Formula & Symmetry & Case & Theory & Remark & Result & experiment \\
\hline
K2GeSe3 & P-1 & - & r²SCAN+rVV10 & - & static relative permittivity ε$_{r}$ screening a point charge 7.4 & - \\
Ga2 Mg1 N4 Si1 & I$\bar{4}$2m & - & r²SCAN & - & ρ 4.70 g/cm³; energy relative to the most stable decomposition products 29 meV per atom; energy of cohesion 4.88 eV per atom & - \\
AgAu4Sn & C2/m & (13-1) surface, slab: large & BEEF-vdW, on RPBE's structures & - & adsorption energy ΔE$_{ads}$ of COOH calculated with the BEEF-vdW functional 0.04 eV; adsorption energy ΔE$_{ads}$ of HCOO calculated with the BEEF-vdW functional -0.56 eV; ΔE(*COOH) − ΔE(*HCOO) from DFT with BEEF-vdW 0.598 eV & - \\
Co8Rh15VS32 & R-3m & - & r²SCAN & the magnetic order is undecided & total magnetic moment per atom 0.04 Bohr magnetons per atom & - \\
Ni2 Si3 Zr1 & I4/mmm & - & r²SCAN & - & total magnetic moment per atom 0.00 Bohr magnetons per atom & - \\
Cd1 Cu2 Ge1 S1 Te3 & Cm & - & HSE06 & - & calculated smallest direct band-gap energy E$_{g}$,dir 0.84 eV; ρ 5.70 g/cm³; energy relative to the most stable decomposition products 24 meV per atom & - \\
Sc5 Sn3 & P6$_{3}$/mcm & - & r²SCAN+rVV10 & - & average volume per atom 23.2 A^3/atom & volume 22.85 Å³/atom (diffraction) \\
Ga6 Ge5 & R$\bar{3}$c & - & r²SCAN & - & total magnetic moment per atom 0.00 Bohr magnetons per atom & - \\